When neutral antisite In on the Al sublattice (In_Al) in orthorhombic Al2GaInP4 [#25] (64-atom cell, chemical potentials of the pure elements) is calculated with DFT (PBEsol), the formation energy E_f is 0.81 eV.
When a B dopant on a C site (B_C) (site 1 of 2) in orthorhombic Hf4C3O [#65] (sublattice concentration 1/12) is calculated with PET-OMat-S (machine-learned potential), the substitutional energy is 1.03 eV.
In experiments on GaN (adamantine), the band gap is 3.4 eV (300 K). When GaN [P42/mnm] is calculated with DFT (PBEsol), the theoretical maximum gap around the Fermi energy is 1.873 eV and the theoretical HOMO-LUMO gap is 1.873 eV.
We ran PET-MAD-S 1.6 (machine-learned potential) on trigonal Cu2AgSrSb2 [#164] and found that its cell volume per atom is 22.1 Å3/atom.
When an As dopant on a Sn site (As_Sn) in ilmenite-type zinc metastannate (sublattice concentration 1/8) is calculated with r2SCAN meta-GGA, the substitutional energy is 2.86 eV.
We ran SG4 on a Bi dopant on a W site (Bi_W) in orthorhombic ReMoW2S8 [#44] (sublattice concentration 1/4) (remark: doubtful: it includes the strain energy of another functional's geometry) and found that its substitutional energy is 6.06 eV.
We ran HSE06 hybrid DFT on a neutral La vacancy (V_La) in tetragonal La4Ca2As3N2 [#139] (33-atom cell, chemical potentials of the pure elements) (remark: doubtful: it includes the strain energy of another functional's geometry) and found that its formation energy E_f is 1.80 eV.
We ran HSE12s on a (11-20)-oriented surface of rhombohedral V2CGe [#160] (8.8 Å slab) (remark: doubtful: it includes the strain energy of another functional's geometry) and found that its surface energy γ is 2.55 J/m².
When neutral antisite Sc on the Bi sublattice (Sc_Bi) in orthorhombic Sc5Si2Bi [#69] (32-atom cell, chemical potentials of the pure elements) is calculated with MS-PBEl (remark: doubtful: it includes the strain energy of another functional's geometry), the formation energy E_f is 3.36 eV.
We ran DFT (PBEsol) on a (100)-oriented surface of orthorhombic Ga3In2P4As [#44] (8.0 Å slab) and found that its CBM depth below vacuum is 4.10 eV.
Measurements on CdS (F-43m) find a volume of 24.81 Å³/atom (diffraction). We ran SevenNet-0 (machine-learned potential) on CdS [R3m] and found that its cell volume per atom is 26.2 Å3/atom.
We ran HSE06 hybrid DFT on a S dopant on an As site (S_As) (site 2 of 2) in tetragonal Y4SiAs2Se [#119] (sublattice concentration 1/8) and found that its density of states within about 0.4 eV of the Fermi energy is 0.141 states/eV per atom.